Within r²SCAN, In2AlGaSe6 in P1 is found to have an isotropic aggregate VS of 1.890 km s⁻¹ and a Debye temperature from elastic wave velocities of 207.1 K. Within HSE, a (110)-oriented film of CoPt₅ (about 8 Å thick ({100} on the underlying cubic axes), with Ni for the outermost Co) is found to have a calculated band-gap energy of 0.0 eV. orthorhombic KTl₂AgH₄ in Imm2 was studied in HSE, where its hole effective mass mh* harmonically averaged over directions equals 0.460 m_e and its median of the optical transition energies equals 4.434 eV. Within GGA-PBEsol, a tetragonal CaLa₄Zn₅(110) slab in P4/mmm (10.4 Å film) is found to have a workfunction of 3.0 eV. A Cu atom occupying a Pd lattice site in cubic Ti₆PdAu in Pm3̄ (1 in 4) was studied in DFT-LDA, where its N(E) within ~0.4 eV of EF equals 1.247 states/eV per atom. a monoclinic Sc₃Zn₄Al₂(001) slab in C2/m (7.3 Å film) was studied in N12, where its workfunction equals 3.6 eV. Neutral antisite Sn on the Nb sublattice (site 1 of 2) in monoclinic SnHfNb₂S₈ in P2/m (24-atom cell, from the pure elements) was studied in MS-B86bl (remark: doubtful: it includes the strain energy of another functional's geometry), where its defect formation enthalpy ΔHf equals 2.0 eV. ZnO2 in Pa-3 was studied in GGA-PBEsol, where its incompressibility equals 159 GPa. In experiments on ZnO2 (Pa-3), the bulk modulus is 174 GPa (nanostructure, compression to 36 GPa at room temperature). A neutral Cd-on-Te antisite in Cd3ZnSe2Te2 in Amm2 (32-atom cell) was studied in GGA-PBEsol, where its calculated largest gap near EF equals 0.435 eV and its calculated E_LUMO − E_HOMO equals 0.435 eV. Within PBEsol+DMFT, a neutral Mg vacancy (next to 2 Ga and 10 Mg) in Mg14CrGa in P-6m2 (32-atom cell) is found to have a largest screened d-shell local moment in the paramagnetic phase of 4.088 μB and a largest instantaneous d-electron local moment of 4.177 μB. A neutral Sb-on-Ga antisite (5-fold site) in Sr2Pt4Ga3Sb in P-4m2 (30-atom cell) was studied in GGA-PBEsol, where its N(E) within ~0.4 eV of EF equals 0.430 states/eV per atom. A neutral missing Br atom in a sheet of YHBrI (36-atom cell) was studied in r²SCAN, where its total spin moment per cell equals 1 μB. Cu2HfSe2Te in C2/m was studied in vdW-DF2, where its calculated band-gap energy equals 0.4 eV. a tetragonal CoSn₄(110) slab in I4₁/acd (6.5 Å film) was studied in GGA-PBEsol, where its surface energy per unit area equals 0.8 J/m^2. Within HSE, a Lu atom occupying a Ba lattice site in rhombohedral Ba₃W₂O₉ in R3̄c (1 in 6) is found to have a calculated largest gap near EF of 4.099 eV, a calculated E_LUMO − E_HOMO of 0.815 eV, a total spin moment per cell of 1 μB and a maximum local spin moment of 0.212 μB. Within GGA-PBEsol, EuCuOSe in P4/nmm is found to have a lattice parameter along the a axis of 3.925 Å, a c-axis lattice parameter of 8.720 Å, a density ρ of 7.677 g/cc, an average nearest-neighbour interatomic distance of 2.364 Å and a closest atom–atom distance of 2.269 Å. Experiment gives EuCuOSe (P4/nmm) a = 3.936, c = 8.716 Å. Within MACE-MPA-0 (machine-learned potential), a neutral N interstitial in Fe2GaSi in P4/mmm (32-atom cell, from the pure elements) is found to have a defect formation enthalpy ΔHf of 1.3 eV. A Mn atom occupying a Ti lattice site in cubic perovskite strontium titanium trioxide (1 in 8) was studied in HSE, where its calculated largest gap near EF equals 2.701 eV, its calculated E_LUMO − E_HOMO equals 2.701 eV, its total spin moment per cell equals 3 μB and its maximum local spin moment equals 2.883 μB. Experiment gives undoped SrTiO3 (Pm-3m) a band gap of 3.2 eV (bulk). A Si atom occupying an Al lattice site in rhombohedral Hf₂WAl₃ in R3̄m (1 in 12) was studied in DFT-LDA, where its N(E) within ~0.4 eV of EF equals 0.644 states/eV per atom. A nanosheet of monoclinic Ta₂WS₅Se in Cm (2 layers) was studied in r2SCAN+D3(BJ), where its N(E) within ~0.2 eV of EF equals 0.540 states/eV per atom. Within r²SCAN, orthorhombic InRuGa in Cmcm is found to have a N(E) within ~0.4 eV of EF of 0.365 states/eV per atom. Within BEEF-vdW, triclinic PdFe₃CuNi₂ in P1 is found to have a N(E) within ~0.4 eV of EF of 0.848 states/eV per atom, a spin polarisation in the vicinity of the Fermi level of -63.37 % and a maximum local spin moment of 2.759 μB. Within r2SCAN+SOC, cubic NbWMo₂ in F4̄3m is found to have an atomic volume of 16 Å³ per atom. an orthorhombic Sc₃Cu(010) slab in Immm (9.5 Å film) was studied in HISS, where its N(E) within ~0.2 eV of EF equals 1.050 states/eV per atom.